DFT results

* Co-Be compound CoBe (space group Pm-3m, no. 221): r2SCAN volume 8.5 Å³ per atom [measured: volume 8.85 Å³/atom (diffraction)]
* ordered CdGeAs₁.₅P₀.₅ (space group C2, no. 5): evGW0 calculated band gap 0.73 eV
* Fe₄Al₃Si (iron aluminum silicide) (space group P-1, no. 2), (001)-oriented surface: r2SCAN surface energy 1.67 J/m²
* Ti₇NbN₈ (titanium niobium nitride) (space group Fm-3m, no. 225), (100)-oriented surface: r2SCAN adsorption energy of F by r2SCAN -1.949 eV
* double perovskite DyBa₂SbO₆, (111)-oriented surface: r2SCAN surface energy 1.68 J/m²
* Ga₁₆Al₁₆BiAs₃₁ (gallium aluminum bismuth arsenide) (space group Fmm2, no. 42): HSEsol calculated band gap 1.70 eV
* Zr₃N (zirconium nitride) (space group P6₃/mmc, no. 194), (10-10)-oriented surface: r2SCAN surface energy 1.78 J/m²
* Cs₂Pd₃Se₄ (cesium palladium selenide) (space group Fmmm, no. 69), (001)-oriented surface: r2SCAN+rVV10 ionization potential 3.60 eV
* Mg₆NiO₈ (magnesium nickel oxide) (space group Fm-3m, no. 225), Ga at the Ni position (Ga_Ni): the study of a defect (r2SCAN, against HSE06's band edges, with one trapped carrier's self-interaction removed) defect's formation energy in mid-gap, under the growth that favours it 1.59 eV, defect's formation energy in mid-gap on its cheapest site, under the growth that favours it 1.59 eV
* Mn4Fe3Ga2 (space group P-1), (001) surface: r2SCAN work function 4.20 eV
* TiSr₁₆Ge₁₅O₄₈ (space group Fm-3m, no. 225): r2SCANh density 6.27 g/cm³, energy above competing phases 71 meV/atom
* chalcopyrite SnCdP₂, (103)-oriented surface: r2SCAN surface energy 0.73 J/m²
* Ce3S4 (space group I-43d), (111) surface: r2SCAN surface energy 0.76 J/m²
* L12 AuAg₃ (space group Pm-3m, no. 221): r2SCAN+rVV10 bulk modulus 125 GPa
* Li-Mg compound Li₇Mg₆ (space group R-3m, no. 166): r2SCAN volume 20.2 Å³ per atom
* Mg17AuAl11 (space group Cm): r2SCAN net moment 0.00 μB per atom
* ordered Hg₀.₅Cd₀.₂₅Zn₀.₂₅S (space group I-42m, no. 121), (102)-oriented surface: r2SCAN surface energy 0.36 J/m²
* Sc-Ni-Ga compound ScNi₃Ga₂ (space group P-3m1, no. 164): r2SCAN, harmonic lowest optical phonon at Γ (negative if imaginary) by r2SCAN 98 cm⁻¹, highest phonon at Γ without the LO shift by r2SCAN 271 cm⁻¹, lowest phonon among the waves that double the cell (negative if imaginary) by r2SCAN -78 cm⁻¹, most imaginary phonon (negative, or 0 if there is none) by r2SCAN -78 cm⁻¹, top of the phonon spectrum by r2SCAN 290 cm⁻¹
* inverse spinel Zn2SnO4 (space group Imma): derived from HSE06, and from the study of doping limits (r2SCAN, against HSE06's band edges) span between the two doping limits 2.18 eV
* SrMg₂Ga₂N₄ (strontium magnesium gallium nitride) (space group P4/m, no. 83): a search for surface states (r2SCAN) (remark: may differ on a face or cut of like energy) calculated part of the gap that surface states fill 0.87 eV, calculated reach of filled surface states into the gap 0.46 eV, calculated reach of empty surface states into the gap 0.41 eV
* V-Co-Ni compound VCo₂Ni (space group P4/mmm, no. 123), (111)-oriented surface: r2SCAN adsorption energy of whole H2S in r2SCAN -0.68 eV
* PbZn15Si8O32 (space group P1): r2SCANh calculated band gap with spin-orbit coupling 3.44 eV, density 4.51 g/cm³, energy above competing phases 40 meV/atom
* Pd7B3 (space group P63mc), (11-22) surface: r2SCAN surface energy 1.64 J/m²
* CoAsS (space group Pmn2₁, no. 31), (110)-oriented surface: r2SCAN (remark: on (110), N next to Co, H to As) barrier to splitting adsorbed NH3 in r2SCAN 1.48 eV, barrier to splitting gaseous NH3 in r2SCAN 0.39 eV, energy of NH3's fragments side by side in r2SCAN 0.34 eV, transition-state energy for splitting NH3 in r2SCAN 0.387 eV
* Co₃Si₂ (cobalt silicide) (space group P-3m1, no. 164): r2SCAN calculated band gap 0.00 eV
* HfTaSi (hafnium tantalum silicide) (space group I4/mmm, no. 139): r2SCAN+rVV10 bulk modulus 176 GPa
* ZnPo (space group F-43m): B3LYP calculated least direct gap 0.40 eV, density 6.75 g/cm³ [measured: density 7.2 g/cm³ (sphalerite)]
* Tm₆WO₁₂ (thulium tungsten oxide) (space group R-3, no. 148), (0001)-oriented surface: r2SCAN+rVV10 (remark: 4f levels left out) semilocal electron affinity 3.17 eV, semilocal ionisation energy 6.54 eV
* Ti-Co-Ga compound Ti₃Co₄Ga (space group R-3m, no. 166): PBEsol density 7.53 g/cm³, energy above competing phases -1 meV/atom, states at Fermi level 0.62 per eV per atom
* K2PdBr4 (space group P4/mmm), (001) surface: r2SCAN+rVV10 surface energy 0.31 J/m²
* Er2RhAl4Ge2 (space group I4/mmm): r2SCAN shear modulus 65 GPa, Young's modulus 160 GPa
* Ga₂IrO₆ (gallium iridium oxide) (space group Pnnm, no. 58): r2SCAN elongation of the equilibrium shape 1.09, flatness of the equilibrium shape 1.45, mean surface energy of the equilibrium shape 0.698 J/m², formation energy of a 5 nm particle -1.297 eV per atom